Formula; Symmetry; Case; Theory; Remark; Result; lab value
InAl₄N₃As₂; I4̄m2; -; r²SCAN; without LO-TO splitting; ω_max(Γ) 630 1/cm; -
Mo₂Al; I4/mcm; -; rev-vdW-DF2; -; average volume per atom 15.3 Å^3/atom; -
In2GaAlP4; P3m1; at 4 GPa; HSE; -; calculated smallest direct gap 1.677 eV; -
2H-SiGe; -; -; HSE; without LO-TO splitting; ω_max(Γ) 420 1/cm; Si0.5Ge0.5 (diamond-type random alloy, Fd-3m): highest zone-centre phonon 490 cm⁻¹ (film, 300 K, Raman scattering)